Simulation summary

| Compound | Space group | Case | experiment | Method | Remark | Calculated minimum direct band gap [eV] |
|---|---|---|---|---|---|---|
| Li₂NbBiO₆ | R3 | - | - | DFT-HSE06 | - | 0.415 |
| ordered In₀.₅Ga₀.₂₅Al₀.₂₅N | Cm | uniaxially strained by +2% along [100] | - | GW (G₀W₀@PBE) | - | 1.301 |
| ordered W₀.₅Mo₀.₅S₂ | - | sheet, in-plane strain: -1%, biaxial | - | PBE0@PBE | - | 3.124 |
| CoNbS₄ | - | sheet | - | DFT-PBE | doubtful: the gap is so narrow that the bands may be crossed or inverted | 0.035 |
| InGaAl2Sb4 | Pmm2 | at 4 GPa | - | HSE06@PBE | - | 1.513 |
| SnGeSi₁₀ | Cm | - | - | PBE0@PBE | - | 1.510 |
| PbZnO₂ | P2₁/m | - | - | DFT-HSE06 | - | 2.715 |
| lithium indium oxide (LiInO₂) | P4/nmm | +1.5% (001) biaxial strain | - | HSE06@PBE | - | 2.716 |
| Mg5Cd3S8 | P222 | +1% uniaxial strain along [100] | - | PBEsol+D3(BJ) | - | 2.261 |
| ordered SnS₀.₅Te₀.₂₅Se₀.₂₅ | Pm | +2.4% equibiaxial strain in (001), other strain components zero | - | rVV10 | - | 0.776 |
| ordered AlP₀.₅As₀.₅ | Pmn2₁ | lattice parameters set to Ga₂PAs values | - | DFT-PBEsol | - | 1.562 |
| niobium pentoxide (Nb₂O₅) | Pmmn | - | Nb2O5 (orthorhombic T-phase, Pbam): band gap 3.42 eV (powder, UV-vis spectroscopy) | HSE06@PBE | - | 4.920 |
| zinc metastannate (ZnSnO₃) | C2/m | uniaxially strained by +4.5% along [001] | unstrained ZnSnO3 (R-3): band gap 3.7 eV (powder, optical absorption) | r2SCAN+rVV10 | - | 1.262 |
| Cs₅LiTe₃ | P6̄2m | at a pressure of 2 GPa | - | HSE06@PBE | - | 2.029 |
| MgSiN2 | R3m | - | MgSiN2 (Pna21): smallest direct gap 6.35 eV (film, optical transmittance) | PBE+D3(BJ) | - | 1.469 |
| SnPtS₂Se₂ | P3m1 | under +1.12% shear between [112̄0] and [0001] | - | PBE0@PBE | doubtful | 2.209 |
| Mg₂ZnO₃ | P3̄m1 | uniaxially strained by -0.8% along [11̄00] | - | GLLB-SC | - | 5.718 |
| ordered MgS₀.₂₅Se₀.₅Te₀.₂₅ | P3m1 | - | - | DFT-PBEsol | - | 1.369 |
| In₆P₅As | Pm | +2% (001) biaxial strain | - | DFT-HSE06 | - | 1.015 |
| silicon diselenide (SiSe₂) | I4̄2d | lattice parameters set to SiS₂ values | - | GW (G₀W₀@PBE) | - | 2.141 |
| cubic perovskite lanthanum aluminate | - | +3% [001] uniaxial strain, lateral dimensions fixed | unstrained LaAlO3 (R-3c): band gap 5.6 eV (single crystal, optical measurement) | revPBE | - | 3.263 |
| ScB7N8 | Amm2 | - | - | GFN1-xTB (tight binding) | - | 0.572 |
| antimony telluride (Sb₂Te₃) | - | sheet, in-plane strain: +1%, biaxial | - | DFT-PBE | - | 0.866 |
| 2H-tungsten ditelluride | - | - | - | DFT-HSE06 | - | 1.503 |
| SrSnS₂ | P2₁/c | lattice parameters set to BaSnS₂ values | - | HSE06@PBE | - | 1.906 |
| hexagonal GST | P3̄m1 | - | optical gap 0.5 eV (hexagonal) | DFT-HSE06 | - | 0.479 |
| lithium oxide (Li₂O) | Pn3̄m | - | - | DFT-PBE | - | 3.238 |
| strontium gallium tantalate (Sr₂GaTaO₆) | C2/m | - | - | SCAN | - | 4.467 |
| zirconium disulfide (ZrS₂) | - | sheet, in-plane strain: +2%, biaxial | - | GFN1-xTB (tight binding) | - | 1.135 |
| ordered W₀.₂₅Mo₀.₇₅Te₂ | P6̄m2 | +3% [0001] uniaxial strain, lateral dimensions fixed | - | HSE06@PBE | - | 1.496 |
| rutile GeO2 | P42/mnm | - | optical gap 5.35 eV (rutile, direct-allowed transition) | DFT-PBE | - | 1.529 |
| InGaN2 | P3m1 | - | In0.5Ga0.5N (alloy, wurtzite, P63mc): band gap 1.75 eV (film, 295 K, optical absorption) | PBE+D3 | - | 0.238 |